Calculated properties

PBEsol gives hcp Mg (P63/mmc) a lattice constant a of 3.182 Å, a lattice constant c of 5.139 Å, a density of 1.792 g/cm³, a mean distance to the nearest neighbour of 3.159 Å, a shortest distance from Mg to its first shell of neighbours of 3.159 Å and a longest distance from Mg to its first shell of neighbours of 3.182 Å. As measured, Mg (P63/mmc) has a = 3.2, c = 5.2 Å (hcp, 298 K) and a density of 1.74 g/cm³ (cast).
PBEsol gives GeMgN2 (R3m) (-2.4% (0001) biaxial strain) a lattice constant a of 3.123 Å, a lattice constant c of 16.36 Å, a density of 4.507 g/cm³, a mean distance to the nearest neighbour of 1.858 Å, a shortest distance from Ge to its first shell of neighbours of 1.751 Å and a longest distance from Ge to its first shell of neighbours of 1.962 Å. Measurements on unstrained GeMgN2 (Pna21) find a density of 4.41 g/cm³ (X-ray density, X-ray powder diffraction).
PBEsol gives Cd2P2Sr (C2/m) a lattice constant a of 7.471 Å, a lattice constant b of 4.315 Å, a lattice constant c of 7.190 Å, a density of 5.363 g/cm³, a mean distance to the nearest neighbour of 2.712 Å and a mean distance from Sr to its 6 nearest neighbours of 3.081 Å.
r2SCAN gives vacancy-ordered double perovskite Cl6Cs2W (Fm-3m) a lattice constant a of 10.28 Å, a density of 4.045 g/cm³ and a mean distance to the nearest neighbour of 2.660 Å. As measured, it has a = 10.326 Å (synchrotron powder X-ray diffraction).
r2SCAN gives BaCu2Se2 (I4/mmm) (-1.5% (001) biaxial strain) a lattice constant a of 3.980 Å, a lattice constant c of 13.36 Å, a density of 6.630 g/cm³, a mean distance to the nearest neighbour of 2.669 Å, a shortest distance from Se to its first shell of neighbours of 2.497 Å and a longest distance from Se to its first shell of neighbours of 2.497 Å. Experiment gives unstrained BaCu2Se2 (I4/mmm) a = 4.04 Å.
PBEsol predicts that α-CaF2 has a lattice constant a of 5.425 Å, a density of 3.248 g/cm³, a mean distance to the nearest neighbour of 2.349 Å, a shortest distance from Ca to its first shell of neighbours of 2.349 Å and a longest distance from Ca to its first shell of neighbours of 2.349 Å. Experimentally, CaF2 (Fm-3m) has a = 5.46 Å (cubic) and a density of 3.18 g/cm³ (CaF2 type).
PBEsol gives hcp Hf (P6_3/mmc) a lattice constant a of 3.160 Å, a lattice constant c of 5.001 Å, a density of 13.71 g/cm³, a mean distance to the nearest neighbour of 3.095 Å, a shortest distance from Hf to its first shell of neighbours of 3.095 Å and a longest distance from Hf to its first shell of neighbours of 3.160 Å. In experiments on it, a = 3.195, c = 5.055 Å (hcp) and the density is 13.31 g/cm³ (hexagonal, 298 K).
PBEsol gives hcp Re (at 4 GPa) a lattice constant a of 2.742 Å, a lattice constant c of 4.430 Å, a density of 21.45 g/cm³, a mean distance to the nearest neighbour of 2.722 Å, a shortest distance from Re to its first shell of neighbours of 2.722 Å and a longest distance from Re to its first shell of neighbours of 2.742 Å. Measurements on Re (hcp, P63/mmc) at ambient pressure find a density of 21.02 g/cm³ (293 K). Measurements on Re (hexagonal, P63/mmc) at ambient pressure find a = 2.761, c = 4.458 Å.
PBEsol predicts that zincblende BP (F-43m) (at 10 GPa) has a lattice constant a of 4.438 Å, a density of 3.175 g/cm³, a mean distance to the nearest neighbour of 1.922 Å, a shortest distance from P to its first shell of neighbours of 1.922 Å, a longest distance from P to its first shell of neighbours of 1.922 Å and a change in volume of -5.197 %. In experiments on BP (F-43m) at ambient pressure, a = 4.538 Å. In experiments on BP (sphalerite, F-43m) at ambient pressure, the density is 2.97 g/cm³ (theoretical (X-ray) density).
PBEsol predicts that rocksalt ClLi (Fm-3m) has a lattice constant a of 5.061 Å, a density of 2.172 g/cm³ and a mean distance to the nearest neighbour of 2.530 Å. Experimentally, it has a = 5.14 Å (298 K) and a density of 2.07 g/cm³ (rock-salt).
PBEsol gives α-B2Mo (P6/mmm) (at 8 GPa) a lattice constant a of 2.997 Å, a lattice constant c of 3.248 Å, a density of 7.728 g/cm³, a mean distance to the nearest neighbour of 1.944 Å, a shortest distance from Mo to its first shell of neighbours of 2.373 Å and a longest distance from Mo to its first shell of neighbours of 2.373 Å. Experimentally, B2Mo (AlB2 type, P6/mmm) at ambient pressure has a = 3.05, c = 3.113 Å and a density of 7780 kg/m³.
PBEsol predicts that cubic Cl2Sr has a lattice constant a of 6.902 Å, a density of 3.203 g/cm³, a mean distance to the nearest neighbour of 2.989 Å, a shortest distance from Cl to its first shell of neighbours of 2.989 Å and a longest distance from Cl to its first shell of neighbours of 2.989 Å. When it is measured, a = 6.99 Å (CaF2 type) and the density is 3.05 g/cm³ (given as specific gravity).
PBEsol gives ε-NTa (P-62m) (at 3 GPa) a lattice constant a of 5.164 Å, a lattice constant c of 2.887 Å, a density of 14.57 g/cm³, a mean distance to the nearest neighbour of 2.071 Å, a shortest distance from N to its first shell of neighbours of 2.033 Å and a longest distance from N to its first shell of neighbours of 2.146 Å. Experiment gives NTa (hexagonal, P-62m) at ambient pressure a density of 14.1 g/cm³ (directly measured, not X-ray density). Experiment gives NTa (ε, hexagonal, P-62m) at ambient pressure a = 5.185, c = 2.908 Å (powder, Debye-Scherrer X-ray diffraction).
PBEsol gives fluorite-type H2La (Fm-3m) (at 2.5 GPa) a lattice constant a of 5.530 Å, a density of 5.534 g/cm³, a mean distance to the nearest neighbour of 2.395 Å, a shortest distance from H to its first shell of neighbours of 2.395 Å, a longest distance from H to its first shell of neighbours of 2.395 Å and a change in volume of -3.448 %. Measurements on H2La (fcc, Fm-3m) at ambient pressure find a density of 5.14 g/cm³. Measurements on H2La (fluorite, Fm-3m) at ambient pressure find a = 5.667 Å (X-ray diffraction).
PBEsol predicts that α-Ge has a lattice constant a of 5.674 Å, a density of 5.282 g/cm³ and a mean distance to the nearest neighbour of 2.457 Å. Experiment gives it a = 5.658 Å (diamond, table headed low temperature) and a density of 5.323 g/cm³ (cubic, 298 K).
PBEsol predicts that wurtzite TeZn (P6_3mc) has a lattice constant a of 4.280 Å, a lattice constant c of 7.046 Å, a density of 5.732 g/cm³, a mean distance to the nearest neighbour of 2.627 Å, a shortest distance from Te to its first shell of neighbours of 2.627 Å and a longest distance from Te to its first shell of neighbours of 2.632 Å. When it is measured, a = 4.31, c = 7.09 Å (hexagonal high-temperature form, high-temperature form, above 430 C). When TeZn (zincblende, F-43m) is measured, the density is 5.636 g/cm³.